Computed values

Q: What does DFT-HSE06 give for TaIrNi (P6$_{3}$/mmc)?
A: The DOS near E$_{F}$ (about ±0.2 eV) is 0.188 states/eV per atom, the Hill shear modulus is 115.9 GPa, the Hill-averaged Young's modulus is 307.7 GPa, the elastic stiffness constant C$_{11}$ is 480.5 GPa, the elastic stiffness constant C$_{12}$ is 283.0 GPa and the elastic stiffness constant C$_{13}$ is 140.7 GPa.

Task: estimate the r²SCAN+rVV10 result for Pt$_{7}$Ni$_{2}$ (P-31m) (at 7.5 GPa).
Answer: DOS near E$_{F}$ (about ±0.2 eV) 0.878 states/eV per atom, spin polarization near the Fermi level -29.95 % and maximum site-projected spin moment 1.187 μB

Q: What does DFT-HSE06 give for V$_{4}$N$_{3}$ (I4/mmm)?
A: The DOS near E$_{F}$ (about ±0.2 eV) is 0.265 states/eV per atom.

Q: What does DFT-PBEsol give for LuZn (Pm-3m) (with the lattice vectors of ScZn)?
A: The DOS near E$_{F}$ (about ±0.2 eV) is 0.934 states/eV per atom, the Fermi-surface average of v$_{F}$ is 3.412 10⁵ m/s, the Hill shear modulus is 49.62 GPa, the Hill-averaged Young's modulus is 130.4 GPa, the elastic stiffness constant C$_{11}$ is 150.3 GPa and the elastic stiffness constant C$_{12}$ is 99.89 GPa.

Task: estimate the DFT-PBEsol result for Au$_{3}$Sn (P6$_{3}$/mmc).
Answer: DOS near E$_{F}$ (about ±0.2 eV) 0.300 states/eV per atom

Task: estimate the optPBE-vdW result for Zr$_{2}$NbIr$_{2}$ (Immm) (remark: doubtful: the average over energy may be far from the value at the Fermi level itself, and can even change the other way).
Answer: DOS near E$_{F}$ (about ±0.2 eV) 0.923 states/eV per atom

Task: estimate the DFT-PBEsol result for BaPd2Sn2 (C2/m) (+2.4% uniaxial strain along [100], other dimensions held).
Answer: DOS near E$_{F}$ (about ±0.2 eV) 0.549 states/eV per atom, energy difference ΔE with respect to the unstrained lattice 3.362 meV per atom and stress along the uniaxial loading direction (positive for tension) 1.831 GPa

Q: What does TPSS give for Pb5C4Ge (I-4m2) (+1% biaxial strain in the (001) plane)?
A: The DOS near E$_{F}$ (about ±0.2 eV) is 0.139 states/eV per atom.

Task: estimate the TASK result for TiWSe2Te2 (P-6m2).
Answer: DOS near E$_{F}$ (about ±0.2 eV) 0.197 states/eV per atom

Task: estimate the r²SCAN+SOC result for Ta$_{2}$Al$_{3}$Si (Fmmm).
Answer: DOS near E$_{F}$ (about ±0.2 eV) 0.270 states/eV per atom

Task: estimate the LDA+SOC result for TaMoVCrC$_{2}$ (P4mm).
Answer: DOS near E$_{F}$ (about ±0.2 eV) 0.548 states/eV per atom

Q: What does DFT-r2SCAN give for CSi$_{3}$ (R3m)?
A: The DOS near E$_{F}$ (about ±0.2 eV) is 0.156 states/eV per atom and the Fermi-surface average of v$_{F}$ is 6.692 10⁵ m/s.

Task: estimate the optB88-vdW result for SrPdAg$_{4}$ (P-6m2) (with the lattice vectors of SrPdCu$_{4}$).
Answer: DOS near E$_{F}$ (about ±0.2 eV) 0.220 states/eV per atom

Q: What does HISS give for Nb$_{3}$Pt$_{4}$ (I4/mmm)?
A: The DOS near E$_{F}$ (about ±0.2 eV) is 0.378 states/eV per atom.

Task: estimate the DFT-r2SCAN result for molybdenum (Fd-3m).
Answer: DOS near E$_{F}$ (about ±0.2 eV) 1.356 states/eV per atom, directionally averaged bare plasma frequency 3.225 eV and ρ × λ (directional average) 10.87 10⁻¹⁶ Ω m²
Measurements on Mo (Im-3m) find a plasma energy of 7.46 eV (by Drude fit to optical constants) and a product of resistivity and mean free path of 7.7 10⁻¹⁶ Ω m² (film, 295 K, by Fuchs' model, Fuchs-Sondheimer fit of resistivity against thickness).

Q: What does DFT (LDA) give for Ta$_{2}$RuRh (Fm-3m)?
A: The DOS near E$_{F}$ (about ±0.2 eV) is 1.471 states/eV per atom and the Fermi-surface average of v$_{F}$ is 3.348 10⁵ m/s.